Simulation summary

Formula & Symmetry & Case & Method & Remark & Result & observed \\
\hline
ordered Hf$_{0.5}$Ti$_{0.5}$B$_{2}$ & Pmmm & - & DFT-HSE06 & without LO-TO splitting & highest zone-center phonon 928 cm-1 & - \\
aluminum (Al) & R$\bar{3}$m & - & DFT-r2SCAN & - & density 1.913 g/cm³; mean distance to the nearest neighbour 2.611 Å; lattice constant a 7.100 Å; lattice constant c 19.31 Å; mean distance from the Al site to its first shell of neighbours 2.690 Å & Al (Fm-3m): density = 2.699 g/cm³ (298 K, hard drawn) \\
copper bismuth telluride CuBiTe & Pmn2$_{1}$ & - & DFT (LDA) & doubtful & density of states within about 0.2 eV of the Fermi level 0.332 states/eV per atom & - \\
beryllium zinc sulfide BeZnS$_{2}$ & P$\bar{4}$m2 & -3% (001) biaxial strain & TASK & - & calculated smallest direct gap 4.578 eV & - \\
manganese cobalt germanide MnCo$_{2}$Ge & Fm$\bar{3}$m & pressurized to 2.5 GPa & DFT-r2SCAN & - & volume 11.4 Å³/atom & - \\
Al$_{6}$PAs$_{4}$Sb & Pmm2 & - & DFT-r2SCAN & without LO-TO splitting & highest zone-center phonon 428 cm-1 & - \\
Cu3Si & Pm-3m & - & DFT-r2SCAN & - & electron-phonon coupling constant λ 0.276; electrons' mean free path at 300 K 15.76 nm & - \\
TiPd$_{2}$ intermetallic & Fmmm & - & PET-MAD-S 1.6 (machine-learned potential) & - & volume 15.2 Å³/atom & - \\
ScGe & Cmcm & - & DFT-HSE06 & - & volume 19.0 Å³/atom & - \\
rock salt gallium telluride & - & -3% [111] uniaxial strain & DFT-HSE06 & - & calculated band gap 0.00 eV & unstrained GaTe (C2/m): band gap = 1.65 eV (micro-photoluminescence) \\
Sc2S2Te & Immm & - & DFT (LDA) & - & calculated band gap 0.34 eV & - \\
HfTiO & P3m1 & - & SCAN+rVV10 & - & formation energy -1.96 eV/atom & - \\
Au$_{2}$NiSn intermetallic & P4/mmm & - & DFT-PBEsol & without LO-TO splitting & highest zone-center phonon 162 cm-1 & - \\
SrAc$_{2}$S$_{2}$H$_{4}$ & I4/mmm & - & DFT-PBEsol & without LO-TO splitting & highest zone-center phonon 1005 cm-1 & - \\
lanthanum zirconium palladium antimonide LaZrPd$_{2}$Sb$_{2}$ & P$\bar{3}$m1 & - & DFT-PBEsol & - & bulk modulus 104 GPa & - \\
tantalum tetraboride (TaB$_{4}$) & P6$_{3}$/mmc & - & DFT-HSE06 & doubtful: it includes the strain energy of another functional's geometry & formation energy -0.26 eV/atom & - \\